Calculated properties

- NaSr2SiCl in P4mm: r2SCAN density of electronic states g(E) within roughly 0.2 eV on either side of the Fermi level 0.232 states/eV per atom
- orthorhombic MgSiN$_2$, ε_[010] = -1.2%, uniaxial: PBE+D3(BJ) theoretical direct gap E$_g$,dir 4.655 eV [measured: MgSiN2 (Pna21): smallest direct gap 6.35 eV (film, optical transmittance)]
- Fe$_5$Co$_4$Ni in R-3m, no. 166, biaxially strained by +0.75% in the (0001) plane: EAM (force field) energy difference ΔE with respect to the unstrained lattice 1.503 meV atom⁻¹, mean biaxial stress (tension positive) 2.780 GPa
- ZnPtF$_6$ in R-3, no. 148, constrained to the NiPtF$_6$ lattice: HSEsol theoretical direct gap E$_g$,dir 4.181 eV
- BaNi$_2$AsSb in I4mm, no. 107, ε_[001] = +4.5%, uniaxial: PBE density of electronic states g(E) within roughly 0.2 eV on either side of the Fermi level 0.735 states/eV per atom, energy difference ΔE with respect to the unstrained lattice 4.989 meV atom⁻¹, uniaxial stress (tension positive) 1.445 GPa
- ordered Hf$_{0.25}$Ti$_{0.25}$Zr$_{0.5}$Se$_2$ in I-42m, no. 121: PBE (remark: without LO-TO splitting) highest Γ-point phonon frequency 274 cm^-1
- ZnSiO3 in R32, +2% biaxial strain in the (0001) plane, other dimensions held: PBEsol theoretical band gap E$_g$ 2.67 eV
- InCu$_7$O$_4$ in C2/m, no. 12, biaxially strained by -2% in the (001) plane: LDA theoretical band gap E$_g$ 0.29 eV
- ZnTe in F-43m, no. 216: PBEsol (remark: doubtful) mean high-frequency relative permittivity 9.066, n$_{avg}$ (long-wavelength limit, mean over directions) 3.011 [measured: electronic permittivity 7.28 (300 K), refractive index 3.06 (cubic, point group -43m, single crystal, at 589 nm)]
- ordered In$_{0.75}$Al$_{0.25}$Bi in P3m1, no. 156: RPBE formation energy 0.01 eV atom⁻¹
- Nb2CrMnP2 in Pmn21, +3% shear strain between [100] and [010]: SevenNet-l3i5 (machine-learned potential) energy difference ΔE with respect to the unstrained lattice 4.753 meV atom⁻¹, tangential stress 3.723 GPa
- Sr2TiNbO6 in P4/mmm, +1.5% biaxial strain in the (001) plane: MACE-MPA-0 (machine-learned potential) (remark: without LO-TO splitting) highest Γ-point phonon frequency 596 cm^-1
- rutile MgF$_2$ in P4$_2$/mnm, no. 136, starting from the rutile prototype: PBE volume per atom 11.4 Å^3/atom [measured: volume 10.88 Å³/atom (diffraction)]
- wurtzite CdSe in P63mc, +2.4% biaxial strain in the (0001) plane, other dimensions held: bond-order (force field) (remark: without LO-TO splitting) highest Γ-point phonon frequency 213 cm^-1
- HfTa$_2$N$_3$ in P2/m, no. 10: PET-OMat-S (machine-learned potential) lowest optical-branch frequency at the BZ center (negative for an imaginary mode) -158.6 cm^-1
- ZnAuGaO4 in R3m: MACE-MPA-0 (machine-learned potential) (remark: without LO-TO splitting) highest Γ-point phonon frequency 487 cm^-1
- Mg$_3$CoZn$_9$Si$_5$ in P-62m, no. 189: PBE net magnetic moment μ 0.00 μB/atom
- CaSe in Fm-3m, no. 225, constrained to the PbSe lattice: LDA (remark: without LO-TO splitting) highest Γ-point phonon frequency 145 cm^-1 [measured: unstrained CaSe (Fm-3m): highest zone-centre phonon 168 cm⁻¹ (single crystal, infrared reflection)]
- MoAs in P6$_3$/mmc, no. 194: vdW-DF2 theoretical band gap E$_g$ 0.00 eV
- Ga2O3 in C2/c: PBE0@PBE theoretical direct gap E$_g$,dir 5.113 eV [measured: Ga2O3 (β, C2/m): smallest direct gap 4.9 eV (ARPES)]
- Pb3SnO4 in Imma: r2SCAN (remark: doubtful: it includes the strain energy of another functional's geometry) relative energy E$_{rel}$ (reference: P4mm ordering) -10.33 meV atom⁻¹
- ScAlAs$_2$ in P3m1, no. 156: PBE formation energy -0.62 eV atom⁻¹
- La$_2$AuO$_4$ in I4/mmm, no. 139: PBEsol volume per atom 15.0 Å^3/atom
- Co in Fm-3m, no. 225: r2SCAN net magnetic moment μ 1.85 μB/atom [measured: net moment 1.75 μB/atom (extrapolated to 0 K, by extrapolation from cubic alloys)]
- Fe$_3$NiB$_2$ in Cmcm, no. 63, biaxially strained by -1% in the (001) plane: r2SCAN density of electronic states g(E) within roughly 0.4 eV on either side of the Fermi level 0.489 states/eV per atom, spin polarization near the Fermi level -37.64 %, largest atomic spin magnetic moment 2.513 μB, energy difference ΔE with respect to the unstrained lattice 2.407 meV atom⁻¹, mean biaxial stress (tension positive) -4.572 GPa
- CoNiSi in F-43m, no. 216: PET-OMat-S (machine-learned potential) lowest optical-branch frequency at the BZ center (negative for an imaginary mode) 232.8 cm^-1
- ordered Sn$_{0.5}$Ge$_{0.5}$Sb$_2$Te$_4$ in Cm, no. 8, biaxially strained by -1% in the (100) plane: PBE+D3(BJ) volume per atom 30.7 Å^3/atom
- Al$_4$NPAs$_2$ in P-42m, no. 111: PBEsol theoretical band gap E$_g$ 0.00 eV
- MoGeSi in I4mm, no. 107, biaxially strained by +1% in the (001) plane: PET-MAD-S 1.6 (machine-learned potential) volume per atom 14.4 Å^3/atom
- ordered InSe$_{0.5}$S$_{0.5}$ in P-6m2, no. 187, biaxially strained by -1.6% in the (0001) plane: PBE+D3 theoretical band gap E$_g$ 0.65 eV
- SnSi4C5 in Cm: GFN1-xTB (tight binding) transverse wave speed c$_T$ in a polycrystalline solid 5.405 km/s, Debye characteristic temperature from elastic data 788.5 K
- Mg$_4$ZnCdO$_6$ in Pm, no. 6, ε$_{biax}$ = +1% in the (001) plane, all other strains zero: mBJ (remark: doubtful) harmonic average of the effective mass of holes over crystal directions 1.820 m₀